First-principles data

At the GGA-PBE level, Zr2TaNb2N5 in Imm2 (+1% uniaxial strain along [100]) shows a volume per atom of 11 Å3/atom.
According to GGA-PBEsol, CdZn6O7 in Imm2, #44 (biaxial ε_∥ = +1.6%, (010) plane) has a volume per atom of 13 Å3/atom.
According to GGA-PBEsol, Mo2Ti2Si3Ge in Pm (+1% biaxial strain in the (001) plane) has a volume per atom of 15 Å3/atom.
According to GGA-PBEsol, w-boron nitride (biaxial ε_∥ = +1%, (10-10) plane) has a volume per atom of 6 Å3/atom. In the lab, unstrained BN (F-43m) shows a volume of 5.91 Å³/atom (diffraction).
According to r²SCAN, La2Mn2O3Se2 in I4/mmm has a volume per atom of 18 Å3/atom.
According to vdW-DF-cx, Pd2AuAg in C2/m (at 10 GPa) has a volume per atom of 15 Å3/atom.
At the r²SCAN level, B2 RhAl in Pm-3m shows a volume per atom of 13 Å3/atom.
At the GFN1-xTB (tight binding) level, InGa2PAs2 in P3m1, #156 (-1.2% axial strain in the [1-100] direction) shows a volume per atom of 24 Å3/atom.